Calculated properties

Calculations on O3-type NaCrS2 in #166 with HSE06 yield a calculated direct band gap of 2.83 eV.

With HSE06, we obtain for ThNI in #129 a calculated direct band gap of 3.68 eV and a calculated E_gap with SO coupling of 3.39 eV.

With HSE06, we obtain for Li4TiSiO6 in #8 a calculated direct band gap of 5.90 eV.

Calculations on Cs2PdF4 in #123 with HSE06 yield a calculated direct band gap of 4.08 eV.

Calculations on AgBiS2 in R-3m with HSE06 yield a calculated direct band gap of 1.84 eV.

With HSE06, we obtain for OsSbTe in #14 a calculated direct band gap of 1.77 eV.

With HSE06, we obtain for SrMnAsF in #129 a calculated direct band gap of 1.89 eV.

Calculations on TlC4N3 in #2 with r2SCAN yield a calculated direct band gap of 3.32 eV.

With HSE06, we obtain for PNF2 in #36 a calculated direct band gap of 7.62 eV.

With HSE06+D3, we obtain for Bi3TeCl7 in P3m1 a calculated direct band gap of 3.42 eV, a crystallographic density D_x of 4.83 g cm⁻³ and a signed distance to the hull of all other phases (positive above) of 49 meV atom⁻¹.

With HSE06, we obtain for SiSeS in #46 a calculated direct band gap of 4.02 eV, a crystallographic density D_x of 2.25 g cm⁻³ and a signed distance to the hull of all other phases (positive above) of 4 meV atom⁻¹. Measurements on SiSeS (phase not stated) find a density of 2.63 g/cm³ (orthorhombic, shock-synthesised).

With HSE06, we obtain for KF3 in #166 a calculated direct band gap of 4.64 eV, a crystallographic density D_x of 1.83 g cm⁻³ and a signed distance to the hull of all other phases (positive above) of 80 meV atom⁻¹.

Calculations on Bi2InSe4I in #160 with HSE06 yield a calculated direct band gap of 1.55 eV.

With r²SCAN+rVV10, we obtain for Na3CuI4 in #217 (no spin) a calculated direct band gap of 2.69 eV.

With HSE06, we obtain for Cs2ZnF4 in I4/mmm a calculated direct band gap of 7.99 eV.

Calculations on Pb3O2(CO3) in #62 with HSE06 yield a calculated direct band gap of 3.57 eV.

Calculations on ScGaO3 in #161 with r2SCAN yield a calculated direct band gap of 4.73 eV.

With HSE06, we obtain for Ba3PbCl8 in #221 a calculated direct band gap of 5.66 eV.

Calculations on cubic GeS in #225 with HSE06 yield a calculated direct band gap of 0.08 eV. Experimentally, GeS (Pnma) has a smallest direct gap of 1.59 eV (single crystal, 295 K, photoreflectance).

With HSE06, we obtain for Ba3ZrTi2O9 in #8 a calculated direct band gap of 3.90 eV.

Calculations on Lu2OBrCl5 in #8 with HSE06 yield a calculated direct band gap of 3.90 eV.

With HSE06, we obtain for marcasite-type OsP2 a calculated direct band gap of 1.81 eV.

With PBE0, we obtain for TlGeBr2Cl in #8 a calculated direct band gap of 3.04 eV and a crystallographic density D_x of 4.18 g cm⁻³.

Calculations on Na3YBi2 in #164 with HSE06 yield a calculated direct band gap of 0.58 eV.